Simulation summary

Crystal	Space group	Case	expt.	Method	Volume [Å³ per atom]
Cs2SiAs2	#72	-	volume 35.06 Å³/atom (diffraction)	PBEsol+D3(BJ)	32.7
Ca3CoC4	#12	ε_biax = -1% in the (100) plane	-	HSE06	15.2
LuInC3N6	#146	-	-	r²SCAN+SOC	14.6
CsRbSn2O3	#166	at 3 gigapascals	-	r2SCAN	22.7
Nb2TaTiSi2	#71	-	-	PET-OMat-S (machine-learned potential)	16.3
Ba2Ni2Pt	#164	-	-	r2SCAN	30.0
Fe4Ir	#87	under uniaxial strain of +3% in the [110] direction	-	SevenNet-0 (machine-learned potential)	12.0
ReFeB2	#38	-	-	TM	9.0
Rb2SrMgSb2	#115	-	-	r2SCAN	39.9
PdCu2	#12	at 8 gigapascals	-	PBEsol	12.0
ZrTi2Se3H3I3	#8	-	-	HSE06+D3	19.1
VAu4	I4/mmm	+1.5% biaxial strain in the (001) plane	-	r²SCAN-L	17.2
Au3Sn6BiSb2	#12	under uniaxial strain of -0.75% in the [001] direction	-	PBEsol	25.4
Hf2VAu	#123	-	-	PBEsol	18.0
MgZnAg2	#225	-	volume 16.78 Å³/atom (diffraction)	WC	16.3
Mg2Cd2Se3Te	Pm	-	-	r2SCAN	29.1
NbVW	#164	-	-	r2SCAN	15.7
CuAg3Br4	P-43m	-	-	PET-OMat-S (machine-learned potential)	29.1
SrS2	Immm	-	-	r2SCAN	26.8
YCoP2	I-4m2	-	-	TM	16.1
HfSn3O8	P-4m2	-0.5% uniaxial strain along [001]	-	SevenNet-l3i5+D3(BJ) (machine-learned potential)	14.0
CaLaNiCu	#38	under uniaxial strain of -1.5% in the [001] direction	-	PBEsol	22.1
YPt2Li	I4/mmm	-	-	PET-OMAD-S (machine-learned potential)	17.0
RbTaSCl4	#5	-	-	HSE06+D3	29.9
AgAuCuTaTe4	#16	-	-	PBEsol	28.6
Sc3In4Si2	#189	-	-	HSE12s	21.1
Sc2Hf2O7	#227	-	-	r2SCAN	12.0
TiAuIn	F-43m	-	-	PET-OMAD-S (machine-learned potential)	20.3
Ga4AlAs3Sb2	#160	-	-	MS1	25.5
Mg3HgO4	#156	-	-	PET-OMAD-S (machine-learned potential)	13.1
cadmium cyanamide	#166	-	volume 13.10 Å³/atom (diffraction)	vdW-DF3-opt1	13.0
MgCd3Te2S2	Fmm2	-	-	PBEsol	28.7